DFT results

- cubic RhPtAgAl in #216: TM computed VBM–CBM gap 0.00 eV
- orthorhombic Sr4Zn3Ga in #25: PET-MAD-S 1.6 (machine-learned potential) cell volume per atom 31.1 Å^3/atom
- triclinic C14H16Cl2N2O6 in #2, +1.2% equibiaxial strain in (100): r2SCAN+D4 cell volume per atom 9.6 Å^3/atom; vs experiment: unstrained C14H16Cl2N2O6 (P-1): volume 9.91 Å³/atom (180 K, diffraction)
- cubic double perovskite Ba2UZnO6, ε_biax = +4.5% in the (001) plane, all other strains zero: r2SCAN (remark: without LO-TO splitting) highest Γ-point phonon frequency 689 cm-1; vs experiment: unstrained Ba2UZnO6 (Fm-3m): highest zone-centre phonon 762 cm⁻¹ (powder, Raman)
- tetragonal CrNi2Rh in #123: r2SCAN (remark: doubtful) cell volume per atom 12.0 Å^3/atom
- BaCo2Ge2 in I4/mmm: PET-OMat-S (machine-learned potential) ΔHf -0.38 eV atom⁻¹
- orthorhombic MnFe3PtNi in #25, P = 5 GPa: HSE12 computed VBM–CBM gap 0.00 eV
- Fe5Pt3 in P4/mmm: BEEF-vdW average DOS within approximately ±0.2 eV of the Fermi level 0.963 states/eV per atom, spin polarization around the Fermi energy -58.85 %, largest atomic spin magnetic moment 2.759 μ_B
- GaB2P3 in Imm2: PBEsol CBM effective mass 0.32 m_0
- tetragonal InAlS2 in #122: r2SCAN hole eff. mass (directional harmonic avg.) 0.575 m_0
- tetragonal Ta2NbGe2 in #127: HSE06 average DOS within approximately ±0.2 eV of the Fermi level 0.489 states/eV per atom
- Fe3Ge in Fm-3m: LDA+SOC magnetic moment per atom 1.22 Bohr magnetons per atom; vs experiment: saturation moment per atom 1.323 μB (saturation magnetisation)